formula, symmetry, system, functional, remark, result, measured
Ge2C, #119, "(100) slab, thickness t = 7.0 Å", DFT (r2SCAN), -, surface energy 1.3 J/m², -
CaWO4, C2/c, "Mo substituting for W, 1 in 4", optPBE-vdW, -, substitution energy 0.5 eV, -
Hg3Eu, #194, "(0001) slab, thickness t = 10.1 Å", DFT (r2SCAN), not the ground state, density of states within about 0.2 eV of the Fermi level 0.760 states/eV per atom; spin polarisation near the Fermi level 20.50 %; largest spin moment on one atom 7.012 μB, -
Ti3TaCoAl5, P4mm, "(110) surface, 4.0 Å film", DFT (r2SCAN), -, mean distance to the nearest neighbour 2.640 Å; distance between the film's outermost nuclei 2.177 Å; shortest distance between two atoms 2.415 Å, -
Pt5Co, #65, "(010) slab, thickness t = 11.6 Å", hybrid DFT (HSE06), -, work function 5.4 eV, -
Ir2Hf2La, #139, "neutral v(Ir), 25 atoms per supercell, pure elements as reference", r²SCAN+SOC, doubtful: it includes the strain energy of another functional's geometry, defect formation energy 4.4 eV, -
Ga3In2P3S3, #6, "neutral v(Ga) (next to 3 P and 1 S), 33 atoms per supercell, pure elements as reference", BEEF-vdW, doubtful: it includes the strain energy of another functional's geometry, defect formation energy 3.9 eV, -
V3Ta3SiGe2, #189, -, DFT (r2SCAN), -, elastic constant C13 139.7 GPa; elastic constant C33 293.4 GPa; elastic constant C44 141.0 GPa; largest spin moment on one atom 1.293 μB; energy of mixing from TaVGe and TaVSi in the P-62m structure -11.11 meV/atom; Poisson's ratio (Hill average) 0.258, -
HgCu2SiS4, #31, "Ru(Si), 1 in every 4 substituted", hybrid DFT (HSE06), doubtful: it includes the strain energy of another functional's geometry, substitution energy 2.2 eV, -
post-perovskite SnCaO3, -, "(110) slab, thickness t = 6.0 Å", r²SCAN+D3(BJ)-ATM, -, ionization potential 5.3 eV, "SnCaO3 (Pnma): ionisation energy 8.207 eV (film, 17 nm, in situ UPS)"
Zn2Au4YMg, #166, "(11-20) slab, thickness t = 4.5 Å", DFT (r2SCAN), doubtful, density of states within about 0.2 eV of the Fermi level 0.485 states/eV per atom, -
Zn2Au4LaMg, #166, -, DFT (PBEsol), -, bulk modulus 95 GPa, -
Ta2FeO6, #12, "(010) slab, thickness t = 3.8 Å", hybrid DFT (HSE06), -, ionization potential 5.7 eV, -
CdZn7O8, P3m1, "neutral Zn vacancy (site 3 of 7), 48-atom cell, from the pure elements", DFT (r2SCAN), -, defect formation energy 6.3 eV, -
SnTeS4, #31, "two-dimensional (2D) nanosheet, 2-layer", rVV10, doubtful, mean electron mass 0.24 electron masses, -
AlLu2LaO6, #31, -, hybrid DFT (HSE06), -, volume 13 Å³ per atom, -